Compound & Symmetry & Theory & Result & measured \\
\hline
Mg2CdPCl3 & P4/mmm & PET-OMAD-S (machine-learned potential) & G_Hill 32.76 GPa; Young's modulus E in the Hill approximation 82.71 GPa; C11 102.5 GPa; C12 24.87 GPa; C13 37.38 GPa; C33 122.3 GPa & - \\
Al4SbAs3 & Pmm2 & DFT (PBEsol) & G_Hill 36.12 GPa; Young's modulus E in the Hill approximation 91.75 GPa; ν_VRH 0.270; calculated Vickers hardness (empirical relation) 5.455 GPa; isotropic aggregate V_P 5.447 km/s & - \\
CdZn3S4 & P3m1 & DFT (PBE) & G_Hill 26.87 GPa; Young's modulus E in the Hill approximation 70.72 GPa; C11 99.68 GPa; C12 47.72 GPa; C13 39.28 GPa & - \\
GaSBr & Pmmn, no. 59 & rev-vdW-DF2 & G_Hill 20.06 GPa; Young's modulus E in the Hill approximation 48.44 GPa; ν_VRH 0.208 & - \\
C40 NbSi₂ & - & PET-OMat-S (machine-learned potential) & G_Hill 122.8 GPa; Young's modulus E in the Hill approximation 297.2 GPa; C11 321.3 GPa; C12 72.82 GPa; C13 93.17 GPa; C33 388.0 GPa & shear modulus 153.2 GPa (single crystal, resonant ultrasound spectroscopy), Young's modulus 362 GPa, C11 380.2 GPa (single crystal, resonant ultrasound spectroscopy), C12 75.9 GPa (single crystal, resonant ultrasound spectroscopy), C13 88.3 GPa (single crystal, resonant ultrasound spectroscopy), C33 468 GPa (single crystal, resonant ultrasound spectroscopy) \\
K4PtPdF12 & R-3m & PET-MAD-S 1.6 (machine-learned potential) & G_Hill 12.33 GPa; Young's modulus E in the Hill approximation 31.50 GPa; C11 40.08 GPa; C12 15.34 GPa; C13 15.17 GPa; C33 40.97 GPa & - \\
Sn₂Ga₂Ni₃ & Cm, no. 8 & MACE-MPA-0 (machine-learned potential) & G_Hill 38.22 GPa; Young's modulus E in the Hill approximation 101.1 GPa; ν_VRH 0.323; isotropic aggregate V_P 4.280 km/s; transverse sound velocity v_t of the polycrystalline aggregate 2.191 km/s; Debye temperature from elastic constants 287.2 K & - \\
ZnCr₄SiC₂ & P6̄m2, no. 187 & SevenNet-l3i5 (machine-learned potential) & G_Hill 51.41 GPa; Young's modulus E in the Hill approximation 141.1 GPa; C11 225.7 GPa; C12 126.5 GPa; C13 161.2 GPa; C33 376.6 GPa & - \\